First-principles data

ZnC2O4·2H2O in C2/c / r²SCAN+rVV10 / theoretical density: 2.72 g/cm^3 / decomposition energy (negative if stable): 36 meV atom⁻¹ / cohesion energy: 4.59 eV/atom
Cu2Tl2SiSe4 in Ibam / r²SCAN+rVV10 / formation enthalpy: -0.42 eV/atom
RbTlPbTe3 in Cmcm / r²SCAN+rVV10 / theoretical density: 6.51 g/cm^3 / cohesion energy: 2.88 eV/atom
AuAgK2O4 in Amm2 / HSE06 / theoretical lowest direct bandgap: 2.76 eV
AuI2O6 in P21/c / r²SCAN / magnetization M: 0.00 μ_B/atom
Cu3MgBr5 in P1 / r²SCAN+rVV10 / G: 10 GPa / E-modulus: 27 GPa
BiAu3K3Sb in R3m / HSE06 / theoretical lowest direct bandgap: 1.48 eV
Pb5CuF12 in Cmm2 / r²SCAN / theoretical lowest direct bandgap: 2.20 eV
Ag2S4O13 in C2 / r²SCAN+rVV10 / decomposition energy (negative if stable): 32 meV atom⁻¹
Ce3Na4Cs5F18 in P21 / r²SCAN+U / theoretical density: 4.36 g/cm^3 / decomposition energy (negative if stable): 29 meV atom⁻¹
Yb3AsN in Pm-3m / r²SCAN / magnetization M: 0.00 μ_B/atom
CdMgPN3 in Cc / HSEsol / theoretical band gap: 3.08 eV
PaYO4 in I41/amd / r²SCAN+rVV10 / magnetization M: 0.00 μ_B/atom
LiLa2ScS5 in Cmc21 / PBE / magnetization M: 0.00 μ_B/atom
Na4PdPtO4 in Pmmm / HSE06 / theoretical band gap: 2.84 eV
V5Al3O12 in P1 / r²SCAN+U / theoretical density: 4.59 g/cm^3 / decomposition energy (negative if stable): 37 meV atom⁻¹
Nb6Co8Be8Al7 in Fm-3m / PBEsol / formation enthalpy: -0.38 eV/atom
SrReRhSi2 in P4/nmm / r²SCAN / bulk modulus: 94 GPa
Cs2LiF3 in Cmcm / r²SCAN0 / cell volume per atom: 21.2 A^3/atom
SnPdLi6 in Fm-3m / r²SCAN / theoretical density: 3.35 g/cm^3 / decomposition energy (negative if stable): 121 meV atom⁻¹ / cohesion energy: 2.36 eV/atom / density of states at the Fermi level: 0.34 per eV per atom
HfCdAg2Te4 in P-42m / r²SCAN+rVV10 / theoretical band gap: 1.89 eV
Hg5Pt3Pr in Amm2 / r²SCAN / theoretical density: 14.93 g/cm^3 / density of states at the Fermi level: 0.334 per eV per atom
YRbCs2F6 in Fm-3m / r²SCAN / formation enthalpy: -3.57 eV/atom
namansilite (MnNaSi2O6) / r²SCAN+U+rVV10 / cell volume per atom: 10.5 A^3/atom [experiment: volume 10.60 Å³/atom (diffraction)]
LiBi in P4/mmm / r²SCAN / cell volume per atom: 23.9 A^3/atom
TiCr2O8 in C2/m / r²SCAN+U / formation enthalpy: -2.02 eV/atom
CuLuS2 in P2/m / r²SCAN / magnetization M: 0.00 μ_B/atom
ZrCuNaSe3 in Cmcm / PBE / formation enthalpy: -1.06 eV/atom
NaSr2TcH6 in Fm-3m / HSE06 / theoretical band gap: 2.76 eV
monoclinic GeP / r²SCAN / bulk modulus: 25 GPa
CsC8P in C2/m / r²SCAN / magnetization M: 0.00 μ_B/atom
MoSrRa2O6 in R-3 / HSE06 / cell volume per atom: 16.2 A^3/atom